TbNiSi2 (Cmcm)
functional: r2SCAN
formation energy: -0.9 eV/atom

CdSb2O6 (P-31m)
functional: HSE06
theoretical least direct gap: 3.87 eV

NV⁻ center in 3C-SiC with two side C atoms and one back Sn atom under (+2, +0.6, +1.2)% strain
functional: VASP (HSE06)
zero-field splitting D: 1649 MHz
rhombic splitting E: 814 MHz
contact coupling a of ¹³C at C1: 64.8 MHz

Hf5CuSn3 (P6_3/mcm), interstitial O atom
functional: r2SCAN
binding energy of one added O atom: 3.00 eV
volume that one added O atom takes up: 13.2 Å³
change of the cell's net moment with one O atom added: 0.00 μB

TiS2 (Immm)
functional: PBE
formation energy: -1.2 eV/atom
expt.: TiS2 (P-3m1): formation enthalpy = -426.9 kJ/mol (powder, combustion calorimetry)

AcMgSi (P6_3/mmc)
functional: r2SCAN
largest atomic moment: 0.19 μB
magnetisation: 0.10 T
size of the spin polarisation at Fermi level: 22 %

KLaGeSe4 (P21)
functional: r2SCAN+rVV10
formation energy: -1.4 eV/atom

K2PdAs2 (Cmcm)
functional: r2SCAN+rVV10
density: 4.05 g/cm³
energy above competing phases: -69 meV/atom
cohesive energy: 3.09 eV/atom

Sr3Sn4Se7 (C2)
functional: r2SCAN
theoretical band gap: 1.1 eV

HfO2: polar orthorhombic HfO2 with 1 C, 1 Ti and 1 H added, and 1 Hf removed, in charge state +1, structure e29bd9
functional: our DFT code (PBEsol)
energy from the start: 0.46 eV

Li2ZnS2 (P3m1)
functional: r2SCAN
theoretical band gap: 2.8 eV

CaScRh2 (Fm-3m)
functional: r2SCAN
volume: 18 Å³/atom

CsLa6Bi3 (I4/mmm)
functional: PBE
formation energy: -0.6 eV/atom

Br/CN/I-terminated 3C-SiC(111) (1:1:1, Si face, ε = +3%)
functional: our DFT code (r2SCAN)
ionisation potential: 7.43 eV
electron affinity: 5.92 eV

(0001) Cs2BaAu3Sn2 surface (R-3m)
functional: PBE
work function: 4.4 eV

ilmenite-type CdGeO3
functional: HSE06
formation energy: -1.5 eV/atom

BP, doped with 10^20.4 cm⁻³ Be, grown at 725 °C with anion share 0.3
functional: VASP (PBEsol)
remark: in holes, at the solubility limit
log10 of the doping limit per cm³: 18.69

(1 1 0) LaAlGe surface (I4_1md)
functional: r2SCAN
surface energy: 1.0 J/m2

RbNaThF6 (P-3)
functional: r2SCAN+U ΔSCF, scaled to measurement
estimated energy of Eu²⁺'s lowest 4f-5d absorption: 2.92 eV

SmCoC2 (Amm2), (100) surface
functional: RPBE
adsorption energy of H by RPBE: -0.61 eV
adsorption energy of N by RPBE: 0.24 eV
adsorption energy of H less that of N by RPBE: -0.85 eV

TlInCl4 (I-42m)
functional: r2SCAN+rVV10, averaged at 300 K
mean hole mass: 0.83 mₑ

CaSnS3 (R-3), ion: Ca, by: vacancy, directions: 3
functional: PBEsol (on a learned potential's structures, which DFT didn't relax again where its forces were small, with any size correction from that potential's own relaxations)
migration barrier for Ca by vacancies in all three directions: 1.53 eV

Zr2Ir6B (Fm-3m)
functional: r2SCAN
formation energy: -0.9 eV/atom

Tl2BeSiO4 (R3)
functional: r2SCAN
formation energy: -2.1 eV/atom